Calculated properties

[vdW-DF2] PdKRb₂Cl₅F (Cm) (remark: doubtful: the average over energy may be far from the value at the Fermi level itself, and can even change the other way): DOS within ~0.2 eV of E_F = 0.528 states/eV per atom
[MGGAC] PbNb2O6 (C2/m): CBM effective mass = 1.03 m0
[PBEsol] Cu2CdGeSTe3 (Cm): K_0 = 58 GPa
[optB88-vdW] CdSbCl (P2₁/m): CBM effective mass = 0.18 m0
[r2SCAN] Ca₂MgY intermetallic (P4mm): DOS within ~0.2 eV of E_F = 1.297 states/eV per atom, ⟨v_F⟩ = 2.401 10⁵ m/s, Drude ħω_p (rms average over x, y and z) = 2.960 eV, Drude plasma frequency for light polarized in the basal plane = 2.925 eV, intraband plasma energy for polarisation parallel to the c axis = 3.029 eV, (ρλ)_avg over directions = 18.95 10⁻¹⁶ Ω m²
[r2SCAN] TiAl3-type Pd₃Ta, under biaxial strain of +3% in the (001) plane: lattice parameter a = 4.012 Å, unit-cell parameter c = 7.744 Å, D_calc = 13.33 g/cc, mean nearest-neighbour distance = 2.788 Å, minimum first-shell distance around Pd = 2.788 Å, longest Pd bond length in the first coordination shell = 2.837 Å [measured: unstrained Pd3Ta (TiAl3 type (DO22), I4/mmm): a = 3.89 Å]
[rVV10] SiSe₂ (P-3m1): V/N = 22.3 Å³ per atom [measured: SiSe2 (Ibam): volume 28.25 Å³/atom (diffraction)]
[HSE06+D3(BJ)] AuAsCO (P2₁/m): theoretical E_g = 1.74 eV
[r2SCAN] YTiHfIr₂ intermetallic (I-4m2): phonon-limited basal-plane resistivity at 300 K = 56.84 micro-ohm cm, phonon-limited electrical resistivity ρ_c at 300 K = 53.18 micro-ohm cm, electron-phonon coupling constant λ = 0.406, electronic mean free path at T = 300 K = 3.323 nm
[rVV10] W₄Se₅STe₂ (P1): theoretical direct gap E_g,dir = 1.135 eV
[PET-OMAD-S (machine-learned potential)] MoRu₂IrAl₂ intermetallic (I4mm): arithmetic mean of the Voigt and Reuss shear moduli = 117.3 GPa, VRH-averaged elastic modulus E = 303.0 GPa, highest zone-center phonon frequency of the computed cell = 386.3 1/cm, alloy formation enthalpy from the P4/mmm parent compounds MoIr₃Al₂ and MoRu₃Al₂ = -6.738 meV per atom, ν_VRH = 0.291, longitudinal sound velocity v_l (polycrystalline) = 5.993 km/s
[CHGNet 0.3.0 (machine-learned potential)] SrRh2As2 (I4/mmm), +2.4% uniaxial strain along [001]: energy relative to the unstrained structure = 1.146 meV per atom, tension-positive uniaxial stress = 0.807 GPa
[PET-OMat-S (machine-learned potential)] NbRuIrCo intermetallic (Pmmm), P = 3 GPa: softest optical mode frequency at q = 0 (negative if unstable) = 137.2 1/cm
[PET-MAD-S 1.6 (machine-learned potential)] BaAu₂InSn intermetallic (I-4m2) (remark: without LO-TO splitting): maximum zone-center phonon frequency (no LO-TO splitting) = 130 1/cm
[rVV10] MoN2F4 (P-1), at 2 GPa: V/N = 14.4 Å³ per atom
[PBEsol+DMFT] TiO2-II (Pbcn): maximum long-time d-shell magnetic moment in the paramagnetic phase = 0.000 Bohr magnetons, maximum short-time (τ = 0) d-shell moment = 1.156 Bohr magnetons
[r2SCAN0] cesium osmium fluoride (CsOsF₆) (R-3), uniaxially strained by +1.5% along [1-100]: maximum local spin moment = 2.396 Bohr magnetons
[Stillinger-Weber (force field)] cadmium zinc sulfide (Cd₂Zn₅S₇) (R3m): arithmetic mean of the Voigt and Reuss shear moduli = 32.83 GPa, VRH-averaged elastic modulus E = 86.84 GPa, elastic constant C11 = 132.3 GPa, elastic constant C12 = 57.30 GPa, elastic constant C13 = 56.17 GPa, elastic constant C33 = 130.5 GPa
[PBEsol] Al₂PtIr₂FeTi₂ (P-4m2): softest optical mode frequency at q = 0 (negative if unstable) = 90.28 1/cm
[PBEsol] Cd5SSe3Te (R3m), +1.2% uniaxial strain along [11-20]: energy relative to the unstrained structure = 0.534 meV per atom, tension-positive uniaxial stress = 0.508 GPa
[HSE12] C11b MoGe₂, sheared by +1.5% between the [001] and [100] axes: DOS within ~0.2 eV of E_F = 0.053 states/eV per atom, energy relative to the unstrained structure = 1.926 meV per atom, shear stress τ = 2.794 GPa
[r2SCAN] FeSi-type RuSi, under biaxial strain of -2% in the (111) plane: lattice parameter a = 4.667 Å, D_calc = 8.448 g/cc, mean nearest-neighbour distance = 2.368 Å, minimum first-shell distance around Si = 2.359 Å, longest Si bond length in the first coordination shell = 2.954 Å, lattice strain perpendicular to the (111) planes = 1.293 % [measured: unstrained RuSi (FeSi type, P213): a = 4.703 Å, density 8.25 g/cm³]
[LDA] MgNi₂Al intermetallic (P4/mmm): formation enthalpy = -0.46 eV/atom
[SCAN0] WMoNaK₃O₈ (P3m1), uniaxially strained by +1% along [11-20] (remark: doubtful: the cells may differ in a second way, such as a distortion that only some of them made, so their differences needn't come from the stated change): theoretical E_g = 7.31 eV